## YAg2Si2 [I4/mmm]
HSE results
volume per atom: 18 Å^3/atom

## tetragonal Hg3SeTe2 [I-4m2, No. 119], [100], [001] shear strain component = +3.6%
GGA-PBEsol results
average nearest-neighbour interatomic distance: 2.746 Å
minimum first-shell coordination distance d_min of Te: 2.799 Å
maximum distance from Te to its first-shell neighbors: 2.822 Å

## monoclinic C4H4N8O2 [P21/c, No. 14], uniaxially strained by -2.4% along [001]
HSE06+D3 results
theoretical energy band gap: 3.4 eV

## tetragonal magnesium telluride [P42/mnm, No. 136], uniaxially strained by +1% along [100]
HSE results
theoretical minimum direct band gap: 3.291 eV
50th-percentile optical transition energy: 6.043 eV
E_strain: 0.088 meV/atom
uniaxial stress (tension positive): 0.102 GPa
expt.: unstrained MgTe (F-43m): band gap 3.6 eV